DFT results

InGaAl₂N₄ (indium gallium aluminum nitride) in P4̄2m, at p = 2.5 GPa by DFT (r2SCAN) => average volume per atom 11.7 Å^3/atom
Ga₅N₄Sb in Imm2 by hybrid DFT (HSE06) => average volume per atom 13.8 Å^3/atom
V-Cr compound VCr₂ in Fd3̄m by hybrid DFT (HSE06) => average volume per atom 12.1 Å^3/atom
MnEuSbF in Pmmn by DFT (r2SCAN) => average volume per atom 21.4 Å^3/atom; vs measured: MnEuSbF (P4/nmm): volume 21.93 Å³/atom (293 K, diffraction)
Hf-Sc-In-Al compound HfScInAl in I4/mmm by DFT (r2SCAN) => average volume per atom 20.3 Å^3/atom
V-Fe compound V₂Fe in P3̄m1, at p = 5 GPa by DFT (r2SCAN) => average volume per atom 11.7 Å^3/atom
AgTaO3 in R-3c by PBEsol+U => average volume per atom 11.9 Å^3/atom; vs measured: AgTaO3 (R3c): volume 12.10 Å³/atom (diffraction)
ZrTe₂S in P2₁/m by r²SCAN+D3(BJ) => average volume per atom 26.6 Å^3/atom
Mo-Pt-Ga compound Mo₆PtGa in Pm3̄ by DFT (LDA) => average volume per atom 14.7 Å^3/atom
YScSi in I4/mmm by DFT-PBEsol => average volume per atom 22.1 Å^3/atom
HfVAl in P4/nmm by PET-OMat-S (machine-learned potential) => average volume per atom 17.4 Å^3/atom
magnesium acetylide in C2/m by WC => average volume per atom 12.0 Å^3/atom
Ta2Mo4C3N3 in P3m1 by rMS-RPBEl => average volume per atom 10.4 Å^3/atom
Ag₂SnCdCl₆ (silver tin cadmium chloride) in R3 by MACE-MPA-0 (machine-learned potential) => average volume per atom 26.7 Å^3/atom
Ga₂SbAs in Cm by DFT-PBEsol => average volume per atom 25.5 Å^3/atom
PrNiB₂ (praseodymium nickel boride) in Amm2 by DFT-PBEsol => average volume per atom 13.7 Å^3/atom
Sc₂PN in R3̄m by SCAN => average volume per atom 14.7 Å^3/atom
GeSi₃ in Pmmn by DFT (LDA) => average volume per atom 20.3 Å^3/atom
KRbTl₂O₂ (potassium rubidium thallium oxide) in Cm, (010) biaxial strain, ε = -1.6% by PBEsol+D3 => average volume per atom 23.2 Å^3/atom
Na₂Pb₂S₃ (sodium lead sulfide) in C2/m by DFT (LDA) => average volume per atom 27.3 Å^3/atom
W-Nb compound W₃Nb in Cmcm by PET-OMAD-S (machine-learned potential) => average volume per atom 16.1 Å^3/atom
CGe₉Si₂ in P3m1 by PET-MAD-S 1.6 (machine-learned potential) => average volume per atom 20.5 Å^3/atom
YNbSi (yttrium niobium silicide) in P4/nmm by HISS => average volume per atom 20.6 Å^3/atom
Pt4Te3SSe4 in Cm by HSE06+D3(BJ) => average volume per atom 20.5 Å^3/atom
Cu2SiS3 in Imm2 by r²SCAN+D4 => average volume per atom 17.2 Å^3/atom
Al₃InPSb₃ in R3m by DFT-PBEsol => average volume per atom 28.2 Å^3/atom
Al3BN4 in P-43m, at 3 GPa by PET-OMAD-S (machine-learned potential) => average volume per atom 9.1 Å^3/atom
Hf-Pd-Zn compound HfPd₃Zn₂ in P4/mmm by r²SCAN+D3(BJ) => average volume per atom 15.2 Å^3/atom
InGa2AlAs4 in I-4 by PET-OMAD-S (machine-learned potential) => average volume per atom 24.0 Å^3/atom
K₂CdZnF₆ (potassium cadmium zinc fluoride) in Fm3̄m by PET-MAD-S 1.6 (machine-learned potential) => average volume per atom 14.9 Å^3/atom
Zr-Ru-Al-Sn compound Zr₃RuAl₃Sn₂ in P6̄2m by rev-vdW-DF2 => average volume per atom 19.4 Å^3/atom
Hf-Ta-Nb-Cu compound HfTaNbCu in F4̄3m by HSEsol+SOC => average volume per atom 16.9 Å^3/atom